{"formula": "RbAlC₂O₆", "sg": "#148", "xc": "r2SCAN-L", "theoretical electronic band gap [eV]": 4.88}
{"formula": "Zr4Cu", "sg": "I4/mmm", "case": "on the lattice of Zr4Ag", "xc": "DFT-HSE06", "theoretical electronic band gap [eV]": 0.00}
{"formula": "w-BAs", "case": "uniaxial [0001] strain of -4.5%, laterally clamped", "xc": "GFN1-xTB (tight binding)", "theoretical electronic band gap [eV]": 2.14, "observed": "unstrained BAs (F-43m): band gap = 1.8 eV (approximate value)"}
{"formula": "PNbO₄", "sg": "#63", "xc": "EV93", "theoretical electronic band gap [eV]": 2.21}
{"formula": "NbC", "sg": "#38", "xc": "OFR2", "theoretical electronic band gap [eV]": 0.00, "observed": "NbC (Fm-3m): band gap = 0 eV (a metal, no gap)"}
{"formula": "BaO", "sg": "#194", "case": "under 6 GPa pressure", "xc": "DFT-HSE06", "theoretical electronic band gap [eV]": 3.42, "observed": "BaO (rocksalt, Fm-3m) at ambient pressure: band gap = 4.0 eV"}
{"formula": "NaBiTe₂", "sg": "#166", "xc": "DD-r2SCANH+SOC", "theoretical electronic band gap [eV]": 0.90}
{"formula": "HfS₂", "sg": "#61", "xc": "revM06", "theoretical electronic band gap [eV]": 3.66, "observed": "HfS2 (1T, CdI2-type, P-3m1): band gap = 1.99 eV (300 K, optical absorption)"}
{"formula": "CoAuNi", "sg": "I4mm", "xc": "BLYP", "theoretical electronic band gap [eV]": 0.00}
{"formula": "BaCa2Sr3F6", "sg": "C2/m", "xc": "DFT-HSE06", "theoretical electronic band gap [eV]": 0.00}
{"formula": "GeHgSeTe", "sg": "#187", "xc": "optB88-vdW", "theoretical electronic band gap [eV]": 0.00}
{"formula": "Y₃Se₂SF₃", "sg": "#155", "xc": "optPBE-vdW", "theoretical electronic band gap [eV]": 1.65}
{"formula": "gray tin (Sn)", "case": "under 2 GPa pressure", "xc": "DFT-HSE06", "theoretical electronic band gap [eV]": 0.00, "observed": "Sn (Fd-3m) at ambient pressure: band gap = 0 eV (at an unstated temperature)"}
{"formula": "KCdSbCl₆", "sg": "#149", "case": "-2% (0001) biaxial strain", "xc": "HISS+SOC", "theoretical electronic band gap [eV]": 4.39}
{"formula": "LaZr₃N₄", "sg": "#65", "xc": "rMS-RPBEl", "theoretical electronic band gap [eV]": 0.00}
{"formula": "LaSF", "sg": "#187", "xc": "B1WC", "theoretical electronic band gap [eV]": 2.57, "observed": "LaSF (tetragonal, PbFCl type, P4/nmm): optical gap = 3.0 eV (diffuse reflectance)"}
{"formula": "Pt₂CoAl₃", "sg": "#123", "case": "-1.5% [110] uniaxial strain", "xc": "HISS", "theoretical electronic band gap [eV]": 0.00}
{"formula": "CdZnSi₂P₄", "sg": "#82", "xc": "DFT-HSE06", "theoretical electronic band gap [eV]": 2.12}
{"formula": "BSF", "sg": "#160", "xc": "ωB97X", "theoretical electronic band gap [eV]": 9.98}
{"formula": "SrTe", "sg": "#194", "case": "under 6 GPa pressure", "xc": "optB88-vdW", "theoretical electronic band gap [eV]": 1.71, "observed": "SrTe (Fm-3m) at ambient pressure: smallest direct gap = 3.6 eV (optical spectroscopy)"}
{"formula": "Rb₂AgCl₇", "sg": "#139", "xc": "evGW@r2SCAN", "theoretical electronic band gap [eV]": 2.85}
{"formula": "LuMgNO", "sg": "#123", "case": "+3% (110) biaxial strain", "xc": "DFT-PBEsol", "theoretical electronic band gap [eV]": 0.73}
{"formula": "hexagonal CdS", "case": "biaxially strained by +1.5% in the (112̄0) plane, cell otherwise fixed", "xc": "B3PW91", "theoretical electronic band gap [eV]": 2.19, "observed": "unstrained CdS (hexagonal, P63mc): band gap = 2.42 eV"}
{"formula": "Mo₂CrS₂Se₄", "sg": "#156", "case": "-3% (0001) biaxial strain", "xc": "HSEsol", "remark": "not the ground state; doubtful", "theoretical electronic band gap [eV]": 0.17}
{"formula": "NaRb2TlF6", "sg": "R-3", "xc": "DD-PBE0", "theoretical electronic band gap [eV]": 8.77}
{"formula": "NiC₂N₂SeS", "sg": "#8", "case": "+1.5% [010] uniaxial strain", "xc": "DFT-HSE06", "theoretical electronic band gap [eV]": 2.38}
{"formula": "MnPt₈", "sg": "#139", "case": "strained +2.25% in shear between [100] and [001]", "xc": "vdW-DF-cx", "theoretical electronic band gap [eV]": 0.00}
{"formula": "SrAgGaN", "sg": "#129", "xc": "DFT-PBEsol", "theoretical electronic band gap [eV]": 0.00}
{"formula": "Ta₄SnC₂As", "sg": "#187", "xc": "DFT-HSE06", "theoretical electronic band gap [eV]": 0.00}
{"formula": "C40 NbSi₂", "sg": "#180", "xc": "PBEsol+DMFT", "theoretical electronic band gap [eV]": 0.00, "observed": "band gap = 0 eV (a metal, no gap)"}
{"formula": "huanzalaite (MgWO₄)", "case": "+1% (001) biaxial strain", "xc": "r2SCANh", "theoretical electronic band gap [eV]": 4.70, "observed": "unstrained MgWO4 (wolframite, monoclinic, P2/c): band gap = 4.06 eV"}
{"formula": "Mg₂ZnN₂", "sg": "#139", "xc": "DFT-HSE06", "theoretical electronic band gap [eV]": 1.31}